{"compound": "NaLiCu2O2", "space_group": "Immm", "method": "DFT (PBEsol)", "formation energy [eV/atom]": -1.04}
{"compound": "EuPdRuAs2", "space_group": "P4/nmm, no. 129", "method": "MACE-MPA-0 (machine-learned potential)", "C44 [GPa]": 43.08}
{"compound": "NiAg", "space_group": "P4/mmm, no. 123", "method": "TPSS", "remark": "doubtful: it includes the strain energy of another functional's geometry", "formation energy [eV/atom]": 0.30}
{"compound": "Hf3Ge3N8", "space_group": "P-6, no. 174", "method": "PET-OMAD-S+D3(BJ) (machine-learned potential)", "formation energy [eV/atom]": -0.84}
{"compound": "Cd2MgSe3", "space_group": "I-4m2, no. 119", "method": "DFT (PBE)", "mean atomic volume [Å³/atom]": 28.7}
{"compound": "wurtzite cadmium telluride", "system": "at 1 GPa", "method": "PET-OMat-S+D3(BJ) (machine-learned potential)", "mean atomic volume [Å³/atom]": 33.9, "measured": "CdTe (F-43m) at ambient pressure: volume = 34.01 Å³/atom (diffraction)"}
{"compound": "chalcopyrite cadmium silicon arsenide", "system": "+1.5% biaxial strain in the (001) plane", "method": "B3LYP", "calculated VBM–CBM gap [eV]": 1.29, "measured": "unstrained CdSiAs2 (chalcopyrite, I-42d): band gap = 1.55 eV (at Γ)"}
{"compound": "δ-iron selenide", "system": "-1.5% biaxial strain in the (0001) plane", "method": "revTPSS", "density of states within about 0.2 eV of the Fermi energy [states/eV per atom]": 1.032, "average electron speed at the Fermi level [10⁵ m/s]": 3.126, "spin polarisation near the Fermi level [%]": -42.80, "maximum local spin moment [μ_B]": 2.320}
{"compound": "V2S3Te", "space_group": "P3m1", "method": "vdW-DF-cx", "density of states within about 0.4 eV of the Fermi energy [states/eV per atom]": 0.669, "spin polarisation near the Fermi level [%]": -19.22, "maximum local spin moment [μ_B]": 0.696}
{"compound": "MnCr2O4", "space_group": "Fd-3m", "method": "DFT (PBEsol)", "calculated VBM–CBM gap [eV]": 0.94, "measured": "band gap = 2.5 eV (single crystal, 10 K, optical conductivity onset from reflectivity)"}
{"compound": "CaHfPd4P4", "space_group": "C2/m", "system": "+2% uniaxial strain along [010]", "method": "DFT (PBE)", "mean atomic volume [Å³/atom]": 16.9}
{"compound": "HfZrCl8", "space_group": "P2, no. 3", "system": "+0.75% shear strain between [100] and [010]", "method": "PBE+D3(BJ)", "E_strained − E_unstrained [meV/atom]": 0.044, "stress in shear [GPa]": 0.080}
{"compound": "CsCl-type ScRu", "method": "DFT (PBEsol)", "mean atomic volume [Å³/atom]": 15.9, "measured": "volume = 16.43 Å³/atom (diffraction)"}
{"compound": "VWMo2S8", "space_group": "P-6m2", "method": "PBE+D3(BJ)", "magnetic moment [μ_B/atom]": 0.07}
{"compound": "HfTa4NbC6", "space_group": "P3m1, no. 156", "method": "DFT (PBEsol)", "calculated VBM–CBM gap [eV]": 0.00}
{"compound": "CdZn4S4Se", "space_group": "R3m", "system": "+1.5% biaxial strain in the (0001) plane, other dimensions held", "method": "DFT (PBE)", "m_e* [mₑ]": 0.14}
{"compound": "Sc2InAl2N5", "space_group": "C2/m", "system": "-1% biaxial strain in the (010) plane", "method": "DFT (PBEsol)", "mean atomic volume [Å³/atom]": 10.2}
{"compound": "orthorhombic TiNiSi", "space_group": "Pnma", "system": "+1.5% biaxial strain in the (100) plane", "method": "DFT (PBE)", "lattice parameter along the a axis [angstrom]": 6.090, "unit cell dimension b [angstrom]": 3.719, "lattice parameter c [angstrom]": 7.135, "calculated density [g/cc]": 5.534, "average nearest-neighbor distance [angstrom]": 2.423, "shortest center-to-vertex distance in the Ni coordination polyhedron [angstrom]": 2.335, "measured": "TiNiSi (Pnma): a = 6.139 Å (powder, Guinier X-ray diffraction, on the paper's own axes)"}
{"compound": "WMoSe4", "space_group": "P-6m2, no. 187", "system": "-0.75% uniaxial strain along [0001]", "method": "GFN1-xTB (tight binding)", "E_strained − E_unstrained [meV/atom]": 0.275, "tension-positive uniaxial stress [GPa]": -0.603}
{"compound": "SrCaO2", "space_group": "R-3m, no. 166", "system": "at 2 GPa", "method": "DFT (PBE)", "relative volume change [%]": -2.026}
{"compound": "MgPbN2", "space_group": "R-3m, no. 166", "method": "GW (G₀W₀@PBE)", "calculated VBM–CBM gap [eV]": 0.61}
{"compound": "TaPt2Te6", "space_group": "C2/m, no. 12", "method": "r²SCAN+D3(BJ)", "shortest center-to-vertex distance in the Ta coordination polyhedron [angstrom]": 2.768, "d_max from Ta to its first coordination shell [angstrom]": 2.809}
{"compound": "Cd4SeTe3", "space_group": "Cm, no. 8", "system": "+1.2% biaxial strain in the (100) plane", "method": "mBJ", "harmonic average of the effective mass of holes over crystal directions [mₑ]": 0.354}
{"compound": "WMo3S6Se2", "space_group": "P3m1, no. 156", "method": "HSE03", "calculated VBM–CBM gap [eV]": 0.81}
{"compound": "NiCu3Al4", "space_group": "Pmmm, no. 47", "system": "+1.2% uniaxial strain along [100]", "method": "DFT (PBE)", "remark": "doubtful: the k-mesh, or the interpolation on it, may be too coarse", "density of states within about 0.2 eV of the Fermi energy [states/eV per atom]": 0.211}
{"compound": "GeSi2N4", "space_group": "Pm, no. 6", "system": "+2.4% biaxial strain in the (100) plane", "method": "DFT (PBE)", "d_max from N to its first coordination shell [angstrom]": 1.869, "strain component in the direction normal to (100) [%]": -1.800}
{"compound": "1T-platinum diselenide", "space_group": "P-3m1, no. 164", "method": "DFT-LDA", "density of states within about 0.2 eV of the Fermi energy [states/eV per atom]": 0.250, "average electron speed at the Fermi level [10⁵ m/s]": 4.941}
{"compound": "HfTi2TaSi8", "space_group": "Pm, no. 6", "system": "at 8 GPa", "method": "WC", "density of states within about 0.4 eV of the Fermi energy [states/eV per atom]": 0.348}
{"compound": "TaNb2CO2", "space_group": "Cm", "system": "+1% uniaxial strain along [010]", "method": "DFT (PBE)", "d_max from C to its first coordination shell [angstrom]": 2.290, "average strain perpendicular to the loading direction [%]": -0.251}
{"compound": "trizinc diantimonide (Zn3Sb2)", "space_group": "P42/nmc, no. 137", "method": "DFT (r2SCAN)", "density of states within about 0.4 eV of the Fermi energy [states/eV per atom]": 0.095}
{"compound": "germanium selenide (GeSe)", "space_group": "Ibam, no. 72", "system": "at 2 GPa", "method": "PET-OMat-S (machine-learned potential)", "mean atomic volume [Å³/atom]": 24.0, "measured": "GeSe (Pnma) at ambient pressure: volume = 22.91 Å³/atom (diffraction)"}
{"compound": "NbTiMo2Si8", "space_group": "Pm, no. 6", "method": "PET-OMAD-S (machine-learned potential)", "frequency of the lowest Γ-point optical mode (negative values denote imaginary frequencies) [1/cm]": 122.4}